First-principles data

Crystal & Symmetry & System & Method & Remark & Result & expt. \\
\hline
Li4NBr & P-43m & - & GGA-PBEsol & doubtful & mean electronic dielectric constant ε∞ 5.449; directionally averaged long-wavelength refractive index 2.334 & - \\
RuCoNiSi6 (ruthenium cobalt nickel silicide) & I4mm & at 3 GPa & GGA-PBEsol & - & calculated bandgap 0.0 eV & - \\
vacancy-ordered double perovskite Cs2PtI6 & - & +2.4% biaxial strain in the (111) plane, other dimensions held & r²SCAN & - & ⟨dNN⟩ 3.018 angstrom; d_min(Cs–first shell) 4.117 angstrom; longest Cs bond length in the first coordination shell 4.194 angstrom & - \\
AuSbTe2 & R3m & - & LDA & - & D(E) averaged from about 0.2 eV below to about 0.2 eV above EF 0.558 states/eV per atom; ⟨vF⟩ 8.780 10⁵ m/s & - \\
CdMgSSe & P3m1 & - & GGA-PBE & - & formation enthalpy -1.0 eV per atom & - \\
Fe2HgF6 & P42/mnm & - & PBE+U & - & formation enthalpy -2.3 eV per atom & - \\
B2 PtMn & - & at 10 GPa & GGA-PBEsol & - & a-axis lattice constant 3.031 angstrom; D_calc 14.92 g/cc; ⟨dNN⟩ 2.624 angstrom; shortest Pt nearest-neighbor distance 2.624 angstrom & - \\
C3Si & P-4m2 & +1% biaxial strain in the (001) plane & RPBE & - & static dielectric constant ε0 9 & - \\
La2FeGaO6 (lanthanum iron gallium oxide) & R-3 & - & GGA-PBE & not the ground state; doubtful & mh* (harmonic average over directions) 1.122 m_0 & - \\
face-centered cubic Ru & - & - & r²SCAN & - & mean atomic volume 14 Å3/atom & Ru (P63/mmc): volume 13.55 Å³/atom (diffraction) \\
Ga2PAs & P3m1 & - & SevenNet-0 (machine-learned potential) & - & K0 66 GPa & - \\
Ga5AlP6 & C222 & -2.4% biaxial strain in the (001) plane & r²SCAN & - & electron effective mass 0.33 m_0 & - \\
MgCdZn2S4 & Amm2 & +1.2% biaxial strain in the (010) plane & PET-OMat-S (machine-learned potential) & - & E_strained − E_unstrained 2.252 meV/atom; mean in-plane normal stress in the tension-positive convention 1.335 GPa & - \\
Ta2NbWAl12 intermetallic & Pmmm & - & PET-MAD-S 1.6 (machine-learned potential) & - & K0 133 GPa & - \\
ZnTe (zinc telluride) & F-43m & - & GGA-PBEsol & - & D_calc 5.735 g/cc; ⟨dNN⟩ 2.628 angstrom; a-axis lattice constant 6.069 angstrom; average of the 4 shortest interatomic distances from the Zn site 2.628 angstrom & density 5.64 g/cm³ (zincblende), a = 6.1 Å (bulk) \\
ScTiN2 & P4/mmm & - & GGA-PBE & - & formation enthalpy -1.8 eV per atom & - \\
MgZn2S3 & P3m1 & - & HSE06@PBE & - & calculated smallest direct gap 3.669 eV & - \\
KLiNb2O6 (potassium lithium niobium oxide) & R3 & - & GGA-PBE & doubtful & lowest q = 0 optical phonon frequency ν_opt (minus sign if imaginary) 15.34 cm⁻¹ & - \\
YLuO3 & P3m1 & - & MACE-MPA-0 (machine-learned potential) & - & single-crystal elastic constant C44 83.50 GPa; Poisson's ratio νH in the Hill approximation 0.357; speed of sound (longitudinal, polycrystalline) 5.316 km/s; shear sound speed (polycrystalline) 2.506 km/s; θD from elastic constants 354.6 K & - \\
CsRbCl2 (cesium rubidium chloride) & R-3m & - & GGA-PBE & - & single-crystal elastic constant C33 19.50 GPa; single-crystal elastic constant C44 9.59 GPa; Poisson's ratio νH in the Hill approximation 0.280; speed of sound (longitudinal, polycrystalline) 2.752 km/s; shear sound speed (polycrystalline) 1.522 km/s; θD from elastic constants 146.6 K & - \\
MgPb5Se3Te3 & P3m1 & - & GGA-PBEsol & - & mean atomic volume 38 Å3/atom & - \\
Mn4Ni3Pd & Im-3m & +2% biaxial strain in the (111) plane & LDA & - & net spin moment 0.0 μB per atom & - \\
Sn4Se5S3 & Cm & -1% uniaxial strain along [100] & r2SCAN+D3(BJ) & - & electron effective mass 0.34 m_0 & - \\
Ti3AlO6 (titanium aluminum oxide) & R3 & - & GGA-PBEsol & - & mean atomic volume 10 Å3/atom & - \\
MgCdCo2O4 (magnesium cadmium cobalt oxide) & Pm & - & PET-OMat-S (machine-learned potential) & not the ground state; without LO-TO splitting & highest phonon wavenumber at q = 0 (without LO–TO splitting) 516 cm⁻¹ & - \\
4H-SiC & P63mc & -1.6% uniaxial strain along [0001] & GW (G₀W₀@PBEsol) & - & calculated smallest direct gap 4.350 eV & unstrained SiC (3C, F-43m): smallest direct gap 6.0 eV (298 K) \\
Fe2Ni intermetallic & C2/m & +0.5% biaxial strain in the (001) plane & MACE-MPA-0 (machine-learned potential) & - & mean atomic volume 12 Å3/atom & - \\
BiPb2TaO6 & C2/m & - & r²SCAN & - & electron effective mass 0.46 m_0 & - \\
rutile GeO2 & P42/mnm & - & rSCAN & without LO-TO splitting & highest phonon wavenumber at q = 0 (without LO–TO splitting) 872 cm⁻¹ & highest zone-centre phonon 873 cm⁻¹ (rutile-type, 300 K, micro-Raman spectroscopy) \\
TlSbO3 & R-3 & - & GGA-PBE & doubtful & unit-cell parameter c 24.83 angstrom & a = 5.315, c = 21.514 Å (powder, X-ray diffraction) \\
Mo6C5 & C2/m & +1% uniaxial strain along [100] & GGA-PBEsol & - & mean atomic volume 11 Å3/atom & - \\
MgCd2ZnS4 & P3m1 & +1.6% uniaxial strain along [11-20] & HSE06@PBE & - & calculated bandgap 2.4 eV & - \\